Computed values

According to PET-OMat-S (machine-learned potential), polar orthorhombic zirconium(IV) oxide (ε<sub>biax</sub> = -0.5% in the (010) plane) has a volume of 11.5 Å³/atom. In the lab, unstrained ZrO2 (Pca21) shows a volume of 11.28 Å³/atom (diffraction). At the r²SCAN level, CaNiSn2Ge in I4mm shows a resistivity at 300 K of 25.4 μΩ cm. At the r²SCAN level, CoAl4As4Se in R3m shows a magnetic moment of 0.30 μB/atom. According to r²SCAN, Mg2Cd3S4Se in Imm2 (-0.75% biaxial strain in the (001) plane) has an energy relative to the unstrained cell of 0.415 meV/atom and a mean in-plane stress, positive in tension of -0.363 GPa. According to r²SCAN+SOC, Al<sub>4</sub>NiRhRu<sub>2</sub> in Pmm2, orthorhombic (-2% [100] uniaxial strain) (remark: doubtful: the average over energy may be far from the value at the Fermi level itself, and can even change the other way) has a density of states within about 0.2 eV of the Fermi level of 0.210 states/eV per atom. At the GGA-PBEsol level, bismuth orthotantalate in P2/c, monoclinic shows a static dielectric constant of 41.7. As measured, BiTaO4 (phase not stated) has a static permittivity of 43.5 (ceramic, microwave frequency). According to PET-OMat-S (machine-learned potential), Cd2MgS2Te in P3m1 has a lowest optical phonon at the zone centre (negative if imaginary) of 33.74 cm⁻¹. At the r²SCAN+D3(BJ) level, ZnN6 in P21/c (remark: doubtful: the differences between the cells may be largely numerical noise or rounding; without LO-TO splitting) shows a highest zone-center phonon of 2283 cm-1. According to GGA-PBEsol, Zr<sub>2</sub>BTe in P6<sub>3</sub>/mmc, hexagonal has an elastic constant C33 of 244.4 GPa, an elastic constant C44 of 118.1 GPa, a Poisson's ratio (Hill average) of 0.229, a longitudinal speed of sound in a polycrystal of 5.809 km/s, a transverse speed of sound in a polycrystal of 3.444 km/s and an elastic Debye temperature of 427.8 K. At the optB88-vdW level, zirconium monosulfide in P4/nmm, tetragonal (ε<sub>biax</sub> = -1.6% in the (110) plane) (remark: doubtful) shows a mean Fermi velocity of 4.813 10⁵ m/s. At the r²SCAN+SOC level, RuMoW in P4/nmm, tetragonal (remark: doubtful: it includes the strain energy of another functional's geometry) shows a formation energy of 0.11 eV/atom. At the GGA-PBEsol level, Cd<sub>6</sub>Si<sub>2</sub>N in Fm-3m, cubic (in the Mg<sub>6</sub>Si<sub>2</sub>N lattice) shows a density of states within about 0.2 eV of the Fermi level of 0.272 states/eV per atom. At the GGA-PBEsol level, NbNi2Zn in P4/mmm shows a resistivity at 300 K of 11.8 μΩ cm. According to rigid-ion Morse (force field), rutile tin(IV) oxide in P4<sub>2</sub>/mnm, tetragonal (-2% [001] uniaxial strain) has a lowest optical phonon at the zone centre (negative if imaginary) of 169.9 cm⁻¹. At the HISS level, Sn<sub>3</sub>NO<sub>4</sub>F<sub>3</sub> in R3, rhombohedral shows a lowest optical phonon at the zone centre (negative if imaginary) of 42.93 cm⁻¹. At the TM level, PtK<sub>2</sub>Te<sub>2</sub> in Cmc2<sub>1</sub>, orthorhombic (remark: doubtful: it includes the strain energy of another functional's geometry) shows a formation energy of -0.78 eV/atom. At the GGA-PBEsol level, PbSi7 in P3m1 shows a lowest optical phonon at the zone centre (negative if imaginary) of 43.46 cm⁻¹. At the LDA level, SnZrRaBaO<sub>6</sub> in F-43m, cubic shows a transverse speed of sound in a polycrystal of 3.572 km/s and an elastic Debye temperature of 488.6 K. At the HSE level, PtPdTiZrSi<sub>2</sub> in I2<sub>1</sub>2<sub>1</sub>2<sub>1</sub>, orthorhombic shows a volume of 17.6 Å³/atom. At the rVV10 level, ZrTaSnS6 in P3m1 (on the lattice of ZrTaSnSe6) shows a lowest optical phonon at the zone centre (negative if imaginary) of 11.49 cm⁻¹. At the MACE-MPA-0 (machine-learned potential) level, RbCs<sub>5</sub>Cl<sub>2</sub>Br<sub>4</sub> in C2/m, monoclinic shows a formation energy of -1.96 eV/atom. At the EV93 level, ordered GaP<sub>0.25</sub>Sb<sub>0.75</sub> in R3m, rhombohedral shows a calculated band gap of 0.00 eV. At the LDA level, wurtzite cadmium(II) telluride in P6<sub>3</sub>mc, hexagonal (ε<sub>biax</sub> = +3% in the (11-20) plane) shows a lowest optical phonon at the zone centre (negative if imaginary) of 30.68 cm⁻¹. At the MACE-MPA-0 (machine-learned potential) level, TiIrCu in I4mm shows a volume of 14.2 Å³/atom. At the PET-OMat-S (machine-learned potential) level, nickel monosilicide in Pmmn, orthorhombic (shear strain of +2.25% between the [001] and [010] directions) (remark: without LO-TO splitting) shows a highest zone-center phonon of 411 cm-1. As measured, NiSi (Pnma) has a highest zone-centre phonon of 398 cm⁻¹ (film, Raman scattering at room temperature). According to GGA-PBEsol, CuMoHf<sub>2</sub> in Fm-3m, cubic has a formation energy of -0.11 eV/atom. At the HSE03 level, AlMnH<sub>6</sub> in R-3, rhombohedral (remark: doubtful: it relaxed to a cell whose proportions differ from the given one's by over 8%) shows a lowest optical phonon at the zone centre (negative if imaginary) of 166.6 cm⁻¹. According to LDA, Nb5Ni in P4/mmm has a volume of 16.0 Å³/atom. When Nb5Ni (Fd-3m) is measured, the volume is 16.44 Å³/atom (diffraction). According to MACE-MPA-0 (machine-learned potential), Sc4SnC2Sb in P-6m2 has a formation energy of -0.74 eV/atom. According to r²SCAN+rVV10, NiRuMo<sub>2</sub> in P4/mmm, tetragonal has a density of states within about 0.2 eV of the Fermi level of 0.581 states/eV per atom, a mean Fermi velocity of 5.298 10⁵ m/s, a Drude plasma energy (mean over directions) of 6.499 eV, a Drude plasma energy (in the basal plane) of 6.467 eV, a Drude plasma energy (along c) of 6.562 eV and a resistivity times mean free path, ρλ (mean over directions) of 7.422 10⁻¹⁶ Ω m². At the M08-HX level, ordered LiIn<sub>0.5</sub>Al<sub>0.5</sub>Se<sub>0.5</sub>S<sub>1.5</sub> in P1, triclinic (biaxially strained by +1.6% in the (001) plane, cell otherwise fixed) shows a calculated smallest direct gap of 5.860 eV. At the r²SCAN-L level, SnPt<sub>5</sub> in P-62m, hexagonal shows a volume of 16.4 Å³/atom.